DFT results

## zinc-blende MnSe (F-43m, cubic)
HSE06 results
computed least direct gap: 3.22 eV
observed: MnSe (F-43m): band gap 3.4 eV (film)

## monoclinic Na8GdGa6Ge5O24(CH4)(BH4) (P2, monoclinic)
r2SCAN results
remark: the magnetic order is undecided
net magnetic moment: 0.13 μB per atom

## triclinic Ca15GeSi16N32 (P1, triclinic)
HSE06 results
computed band gap: 3.80 eV

## orthorhombic Mg6ZnAlSbTe7 (Pmn21, orthorhombic)
HSE06 results
complexity factor of the holes in HSE06: 1.3
hole mass in HSE06, in the lightest direction: 0.17 mₑ
least vertical distance from the holes' band to the next, near its edge, in HSE06: 0.11 eV
assured complexity factor of the holes in HSE06: 1.3
assured density-of-states mass of the holes in HSE06: 0.46 mₑ